Calculated properties

vacancy-ordered double perovskite rubidium hexachlorostannate
functional: PBEsol
theoretical smallest direct gap: 2.439 eV
lab value: optical gap = 4.42 eV (powder, diffuse reflectance)

anatase (titanium dioxide), ε_biax = +3% in the (001) plane, all other strains zero
functional: PBEsol
theoretical smallest direct gap: 2.273 eV
lab value: unstrained TiO2 (anatase, I41/amd): smallest direct gap = 3.5 eV

t-zirconia, under biaxial strain of +2.4% in the (001) plane
functional: GW (G0W0 from PBE)
theoretical smallest direct gap: 5.093 eV
lab value: ZrO2 (tetragonal, P42/nmc): smallest direct gap = 5.87 eV (film, nanostructure, 5 nm layers in Al2O3 nanolaminate, Al2O3 absorption subtracted, optical transmission and reflection)

CdZnO2 (P-4m2)
functional: HSEsol
theoretical smallest direct gap: 1.340 eV

HfSnO4 (Cmmm)
functional: PBEsol
theoretical smallest direct gap: 2.102 eV

Mo3WS8 (Imm2)
functional: optB88-vdW
theoretical smallest direct gap: 1.503 eV

BN (F-43m)
functional: PBE
theoretical smallest direct gap: 8.792 eV
lab value: BN (hexagonal (layered), P63/mmc): smallest direct gap = 6.42 eV (film, 300 K, photocurrent excitation spectroscopy)

SnGeSeTe (P4mm)
functional: HSE06
remark: doubtful: the step to a band edge, which was taken from another method's bands, may not hold here
theoretical smallest direct gap: 0.279 eV

Y3CF5 (P-62m), external pressure of 6 GPa
functional: GW (G0W0 from PBE)
theoretical smallest direct gap: 2.000 eV

γ-gallium selenide, under biaxial strain of -1% in the (0001) plane
functional: HSE06@PBE
theoretical smallest direct gap: 1.976 eV
lab value: unstrained GaSe (R3m): band gap = 2.0 eV

3R-MoSSe (R3m)
functional: HSE06@PBE
theoretical smallest direct gap: 2.209 eV

magnesium sulfide (MgS) (P63mc), under biaxial strain of +2.4% in the (0001) plane
functional: HSE06@PBE
theoretical smallest direct gap: 4.302 eV

cubic perovskite KPbBr3 (Pm-3m)
functional: GW (G0W0 from PBE)
theoretical smallest direct gap: 2.477 eV

Na2HgF4 (I4/mmm), at 2 GPa
functional: PBEsol
theoretical smallest direct gap: 3.148 eV

YLuO3 (P3m1)
functional: PBE
theoretical smallest direct gap: 4.381 eV

Zr5SiN8 (R-3m), external pressure of 10 GPa
functional: LDA
theoretical smallest direct gap: 0.653 eV

titanium orthosilicate (TiSiO4) (I41md), external pressure of 1.5 GPa
functional: PBE
theoretical smallest direct gap: 1.563 eV

baddeleyite-type TaNO, under biaxial strain of +1.6% in the (010) plane
functional: HSE06@PBE
theoretical smallest direct gap: 3.595 eV
lab value: unstrained TaNO (P21/c): smallest direct gap = 2.67 eV (powder, optical)

orthorhombic indium monosulfide (Pnnm)
functional: GW (G0W0 from PBEsol)
theoretical smallest direct gap: 2.182 eV
lab value: smallest direct gap = 2.58 eV (orthorhombic, single crystal, 10 K, optical absorption)

SnSiC2 (R3m)
functional: PBE0@PBE
theoretical smallest direct gap: 3.705 eV

rhombohedral germanium telluride
functional: r2SCAN+rVV10
theoretical smallest direct gap: 0.725 eV

ScAl3N4 (P3m1)
functional: r2SCAN
theoretical smallest direct gap: 3.463 eV

ZnSnO2 (I4mm)
functional: PBEsol+D3(BJ)
theoretical smallest direct gap: 1.336 eV

MgZnSn2O6 (R3), on the lattice of MgZnGe2O6
functional: GW (G0W0 from PBEsol)
theoretical smallest direct gap: 5.164 eV